Simulation summary

When the (100) surface of BaZnO2 (Pna21) (15.8 Å film) is calculated with GAM, the IP is 2.9 eV.

When a neutral Pt-on-Sn antisite in Pt6AgSn (P4/mmm) (32-atom cell) is calculated with DFT-PBEsol, the DOS within ~0.4 eV of E_F is 0.906 states/eV per atom.

We ran DFT-PBEsol on A15 Nb3Si (Pm-3n) and found that its DOS within ~0.4 eV of E_F is 1.070 states/eV per atom.

When Pd2CaSrP2 (Pmm2) is calculated with r²SCAN+SOC, the formation energy per atom is -1.1 eV per atom.

We ran DFT-r2SCAN on Al8N2P4SbAs (Fmm2) and found that its enthalpy of mixing ΔH_mix from the Pmm2 end members Al4NP2Sb and Al4NP2As is 5.684 meV/atom.

When Ga(Pt) (next to 8 Co and 4 Pt) in Pt5Co4 (I4/mmm) (on 1 of 15 sublattice sites) is calculated with DFT-PBEsol, the DOS within ~0.4 eV of E_F is 1.037 states/eV per atom, the spin polarisation in the vicinity of the Fermi level is -45.06 %, the M_tot per cell is 26.55 μ_B and the max. atomic spin moment m_s is 1.880 μ_B.

When Si(C) (next to 2 Ti and 4 Zr) in Ti2ZrC3 (I4/mmm) (on 1 of 15 sublattice sites) is calculated with DFT-r2SCAN, the substitution energy E_sub is 3.8 eV.

When Bi3SbSe2Te4 (Pm) is calculated with r²SCAN+D3(BJ), the formation energy per atom is -0.3 eV per atom.

When Ir substituting for Sr in SrSnO3 (Imma) (1 in 8) is calculated with optB88-vdW (remark: doubtful: it includes the strain energy of another functional's geometry), the substitution energy E_sub is 10.6 eV.

When Ge(Ga) in Al4GaAg3La2 (P-4m2) (on 1 of 4 sublattice sites) is calculated with DFT (LDA) (remark: doubtful: it includes the strain energy of another functional's geometry), the substitution energy E_sub is 0.0 eV.

When a 2D sheet of GaSF is calculated with BLYP, the conduction band minimum below the vacuum level is 4.3 eV.

We ran HSE06+D3(BJ) on TiZrHf2Te8 (C2/m) and found that its calculated E_gap is 0.0 eV.

We ran CHGNet 0.3.0 (machine-learned potential) on Nb7B6S (P-1) (distant pair) and found that its defect–defect interaction energy (negative if attractive) is -0.135 eV.

Measurements on bulk NbAs2 (C2/m) find a band gap of 0 eV (a metal, no gap). We ran rev-vdW-DF2 on the (110) NbAs2 surface (C2/m) (9.3 Å slab) and found that its calculated E_gap is 0.0 eV.

When Pb(In) in monoclinic NbInO4 (on 1 of 4 sublattice sites) is calculated with MS0, the calculated largest E_g near the Fermi energy is 1.698 eV and the calculated HOMO-LUMO energy gap ΔE_HL is 0.000 eV.

We ran r²SCAN+rVV10+SOC on In substituting for Si in YCuSi (P4/nmm) (1 in 8) and found that its DOS within ~0.4 eV of E_F is 0.378 states/eV per atom.